We ran PET-MAD-S 1.6 (machine-learned potential) on an atomically thin sheet of Al₂BN₃ (ε_biax = +1% in plane) (remark: without LO-TO splitting) and found that its ω_max(Γ) is 1119 cm-1.
When γ-CuBr (space group F-43m) (+2% biaxial strain in the (001) plane) is calculated with PET-OMAD-S (machine-learned potential) (remark: without LO-TO splitting), the ω_max(Γ) is 143 cm-1. As measured, unstrained CuBr (F-43m) has a highest zone-centre phonon of 138 cm⁻¹ (single crystal, 80 K, Raman).
When intermetallic Cd₂Bi (space group P6/mmm) (same cell size and shape as In₂Bi) is calculated with PBE (remark: without LO-TO splitting), the ω_max(Γ) is 62 cm-1.
We ran PBE on Sc2InN3 (space group Immm) (at 2 GPa) (remark: without LO-TO splitting) and found that its ω_max(Γ) is 539 cm-1.
When RbCa4AsO3 (space group P-6m2) (+1.6% uniaxial strain along [0001], other dimensions held) is calculated with PBE (remark: without LO-TO splitting), the ω_max(Γ) is 481 cm-1.
When scandium aluminum nitride (Sc₂AlN₃) (space group I4/mmm) (+2% uniaxial strain parallel to [110]) is calculated with SevenNet-0+D3(BJ) (machine-learned potential) (remark: without LO-TO splitting), the ω_max(Γ) is 723 cm-1.
When intermetallic LiIn (space group Fd-3m) is calculated with PBEsol (remark: without LO-TO splitting), the ω_max(Γ) is 285 cm-1.
When low cristobalite (SiO₂) (-1.5% uniaxial strain parallel to [001]) is calculated with PBE (remark: without LO-TO splitting), the ω_max(Γ) is 1167 cm-1. When unstrained SiO2 (P41212) is measured, the highest zone-centre phonon is 1196 cm⁻¹ (powder, infrared spectroscopy).
We ran r2SCAN on Si3Sn (space group P-4m2) (-1.6% biaxial strain in the (001) plane) (remark: without LO-TO splitting) and found that its ω_max(Γ) is 472 cm-1.
We ran SevenNet-l3i5+D3(BJ) (machine-learned potential) on lead zinc iodide (Pb₂ZnI₆) (space group P3m1) (remark: without LO-TO splitting) and found that its ω_max(Γ) is 142 cm-1.
We ran vdW-DF-cx on ordered In₀.₅Ga₀.₅S (space group P-6m2) (remark: without LO-TO splitting) and found that its ω_max(Γ) is 341 cm-1.
We ran MACE-MPA-0 (machine-learned potential) on LaSO (space group Cmce) (+1.5% strain along the [100] axis, no transverse cell relaxation) (remark: without LO-TO splitting) and found that its ω_max(Γ) is 463 cm-1. When unstrained LaSO (Cmce) is measured, the highest zone-centre phonon is 498 cm⁻¹ (powder, Raman).